Calculated properties

A-type lanthanum oxide, +3% uniaxial deformation along [11-20]
functional: MACE-MPA-0 (machine-learned potential)
average volume per atom: 16.6 Å3/atom
experimental value: unstrained La2O3 (Ia-3): volume 18.62 Å³/atom (diffraction)

gamma-tellurium dioxide
functional: PET-OMAD-S+D3(BJ) (machine-learned potential)
remark: doubtful: it relaxed to a cell whose proportions differ from the given one's by over 8%
average volume per atom: 13.7 Å3/atom
experimental value: volume 15.23 Å³/atom (diffraction)

PbGe (F-43m)
functional: DFT-r2SCAN
average volume per atom: 31.7 Å3/atom

Ga4N3Sb (P3m1, No. 156), at 1 GPa
functional: rev-vdW-DF2
average volume per atom: 15.2 Å3/atom